We ran PBEsol on RbNbS3 [Amm2] and found that its mass per unit volume is 3.868 g/cm3, its average nearest-neighbor distance is 2.495 angstrom, its lattice constant a is 4.662 angstrom, its b is 6.962 angstrom, its c-axis length is 7.263 angstrom and its ⟨d⟩ from the Rb site to its 11 NNs is 3.433 angstrom.
When the nickel platinum silicide NiPtSi₂ [Pmn2₁] is calculated with LDA (remark: doubtful: it includes the strain energy of another functional's geometry), the ΔE_f is -0.63 eV atom⁻¹.
When the zirconium tantalum molybdenum sulfide ZrTaMo₂S₈ [Pmm2] (+2% (010) biaxial strain, out-of-plane dimension fixed) is calculated with vdW-DF-C09, the mean density of states in a window of roughly ±0.4 eV centred on E_F is 0.543 states/eV per atom.
When Pt6In [R-3] is calculated with PET-OMat-S (machine-learned potential) (remark: without LO-TO splitting), the top zone-centre optical mode is 166 cm-1.
We ran SevenNet-0 (machine-learned potential) on Al₃Ga₃N₅As [P3m1] (remark: without LO-TO splitting) and found that its top zone-centre optical mode is 747 cm-1.
We ran HSE06 on intermetallic MnIrZn₄ [C2/m] (+1.5% strain along the [100] axis, no transverse cell relaxation) and found that its net magnetization is 0.00 Bohr magnetons per atom.
We ran r²SCAN on the calcium rhodium oxide Ca₂RhO₄ [I4/mmm] and found that its mean density of states in a window of roughly ±0.2 eV centred on E_F is 0.287 states/eV per atom, its spin polarization around the Fermi energy is -88.45 % and its maximum local spin moment is 0.652 μB.
We ran PBEsol on the cesium lanthanum cadmium telluride CsLaCdTe₃ [Cmcm] (uniaxially strained by -0.75% along [100]) and found that its mean atomic volume is 38.5 Å^3/atom. When unstrained CsLaCdTe3 (Cmcm) is measured, the volume is 39.28 Å³/atom (293 K, diffraction).
We ran r²SCAN on Ge5Si5C4 [R3m] (at 4 GPa) and found that its mean atomic volume is 14.7 Å^3/atom.
When Hf₅BSn₃ [P6₃/mcm] is calculated with PBEsol, the mean density of states in a window of roughly ±0.4 eV centred on E_F is 0.533 states/eV per atom.
We ran PBEsol on ordered Cu₂Si₀.₅Ge₀.₅Te₃ [Cm] (-2.4% (100) biaxial strain) and found that its mean atomic volume is 25.0 Å^3/atom.
When the cadmium chromium tin oxide CdCr₂SnO₆ [R3] is calculated with WC, the net magnetization is 0.60 Bohr magnetons per atom.
When intermetallic LuRuZn₄ [F4̄3m] is calculated with rVV10, the min. optical phonon freq. at Γ (imag. as negative) is 88.33 cm-1.
When CaMn2Sn2 [Fmmm] (on the lattice of CaAg2Sn2) is calculated with r²SCAN, the mean density of states in a window of roughly ±0.2 eV centred on E_F is 0.388 states/eV per atom, the spin polarization around the Fermi energy is 3.08 % and the maximum local spin moment is 3.954 μB.
When the cesium sodium rhodium fluoride Cs₂NaRhF₆ [Fm3̄m] is calculated with DD-r²SCANH, the computed direct gap E_g,dir is 7.477 eV and the median energy of optical transitions is 18.90 eV.
We ran r²SCAN on the sodium cobalt rhodium fluoride NaCoRhF₆ [P312] and found that its maximum local spin moment is 2.758 μB and its median energy of optical transitions is 8.137 eV.
We ran r²SCAN on YMnC2 [Cmcm] (spins 90° spiral) (remark: doubtful) and found that its mean atomic volume is 12.1 Å^3/atom.
We ran HSE06 on the sodium tantalum sulfide Na₃TaS₄ [I4̄2m] and found that its computed direct gap E_g,dir is 4.033 eV and its hole conductivity effective mass (directional harmonic mean) is 3.152 m₀.
We ran HSE06 on the strontium sulfide Sr₂S₃ [P1̄] (remark: doubtful) and found that its hole conductivity effective mass (directional harmonic mean) is 1.023 m₀.
We ran r²SCAN on the iridium cobalt nickel silicide IrCo₂Ni₂Si₁₀ [R3m] (at 3 GPa) and found that its mean density of states in a window of roughly ±0.4 eV centred on E_F is 0.207 states/eV per atom.
When Co5PdAl6 [Cmmm] (+0.5% uniaxial strain along [010]) is calculated with PET-OMat-S (machine-learned potential), the mean atomic volume is 12.2 Å^3/atom.
When intermetallic Ta₈Cd [I4/mmm] is calculated with r²SCAN, the mean atomic volume is 18.3 Å^3/atom.
We ran HSE06 on α-PbO2-type SnO2 [Pbcn] (-4.5% biaxial strain in the (100) plane) and found that its average electron effective mass is 0.23 m₀. Experimentally, unstrained SnO2 (P42/mnm) has an electron mass of 0.3 m_e (density-of-states).
When TiPd2 [I4/mmm] (+3% uniaxial strain along [100]) is calculated with WC, the mean density of states in a window of roughly ±0.2 eV centred on E_F is 0.605 states/eV per atom and the mean Fermi velocity ⟨v_F⟩ is 3.554 10⁵ m/s.
When ordered In₀.₅Ga₀.₂₅Al₀.₂₅N [Amm2] is calculated with PBEsol, the median energy of optical transitions is 5.749 eV.
When intermetallic Ti₃Nb₃Pd₂ [R32] is calculated with WC, the mean density of states in a window of roughly ±0.2 eV centred on E_F is 0.805 states/eV per atom.
We ran LDA on the iron titanium silicide FeTi₂Si₂ [C2/m] (-2% (001) biaxial strain) and found that its mean density of states in a window of roughly ±0.2 eV centred on E_F is 0.513 states/eV per atom, its strain energy is 13.74 meV per atom and its ⟨σ_∥⟩ (tension positive) is -8.210 GPa.
When the rhodium cobalt selenide Rh₂CoSe₆ [C2/m] is calculated with vdW-DF-C09, the mean density of states in a window of roughly ±0.2 eV centred on E_F is 0.298 states/eV per atom.
When Li2ZnSiO4 [C2/m] is calculated with PBEsol, the computed direct gap E_g,dir is 4.034 eV.
When intermetallic Ag₉InSn₂ [P6̄m2] (+3% (0001) biaxial strain, out-of-plane dimension fixed) is calculated with r²SCAN, the average nearest-neighbor distance is 2.940 angstrom, the minimum distance from Sn to its nearest neighbors is 3.102 angstrom and the longest Sn bond length in the first coordination shell is 3.163 angstrom.
When the hafnium niobium aluminum carbide HfNb₂AlC₂ [P6₃/mmc] is calculated with PET-OMAD-S (machine-learned potential), the bulk elastic modulus is 175 GPa.
When intermetallic LaCoZn₃ [Pm3̄m] (at 15 GPa) is calculated with r²SCAN, the mean density of states in a window of roughly ±0.2 eV centred on E_F is 0.568 states/eV per atom, the spin polarization around the Fermi energy is 8.52 % and the maximum local spin moment is 0.548 μB.